formula; symmetry; system; theory; result; measured
AlCsSeS; Ama2; -; HSE06; calculated band gap E_g 3.91 eV; -
AgSbS; C2/m; under an applied pressure of 6 GPa; PET-MAD-S 1.6+D3(BJ) (machine-learned potential); lowest zone-center optical phonon frequency (negative if imaginary) 50.41 cm⁻¹; -
YMg₂N; R-3m; -; PBEsol; compression modulus 57 GPa; -
YHfAs; P4/nmm; -; PET-MAD-S 1.6 (machine-learned potential); lowest zone-center optical phonon frequency (negative if imaginary) 103.1 cm⁻¹; -
InSiS₃; P-31m; -; PET-OMat-S+D3(BJ) (machine-learned potential); formation energy from the elements -0.69 eV per atom; -
Cu₄SnIn; F-43m; at the lattice parameters of InNbCu₄; HISS; average DOS within approximately ±0.2 eV of the Fermi level 0.185 states/eV per atom; -
Cu4Ni; C2/m; -; HSE06; calculated band gap E_g 0.00 eV; Cu0.8Ni0.2 (alloy): band gap 0 eV (metallic, no gap)
LuHOSe; P2₁/m; -; HSE06; calculated band gap E_g 3.15 eV; -
Fe₂Mn₄Si₅Ge; Imm2; -; PBEsol; formation energy from the elements -0.32 eV per atom; -
SnInTi₆; P-6m2; at the lattice parameters of Ti₆InGe; HSE06; average DOS within approximately ±0.2 eV of the Fermi level 0.491 states/eV per atom; -
V₂CdO₆; Amm2; -; SOGGA; V/N 17.1 Å3/atom; V2CdO6 (C2/m): volume 12.01 Å³/atom (diffraction)
MoTa₂; P4/mmm; -; HSE06; average DOS within approximately ±0.2 eV of the Fermi level 0.808 states/eV per atom; -